First-principles data

formula	symmetry	case	method	V/N [Å³ per atom]	measured
MgS	F4̄3m	-	PBEsol	22.5	MgS (Fm-3m): volume 17.61 Å³/atom (diffraction)
LiAu2SbS4	I-4	-	PBEsol	22.4	-
MgSc₂Pd₃	P4/mmm	under 5 GPa pressure	MS-PBEl	16.7	-
Ta₃Mn₂Fe	P4/mmm	-	PBEsol	13.8	-
SrGaB₂S₅O	P1	-	PBEsol	18.6	-
CdB₂O₄	Cccm	-	r²SCAN	9.4	-
ordered Sc₀.₇₅In₀.₂₅N	P4/mmm	-	MACE-MPA-0 (machine-learned potential)	11.9	-
chalcopyrite CuGaTe₂	I4̄2d	uniaxially strained by -3% along [110]	MACE-MPA-0+D3(BJ) (machine-learned potential)	26.8	-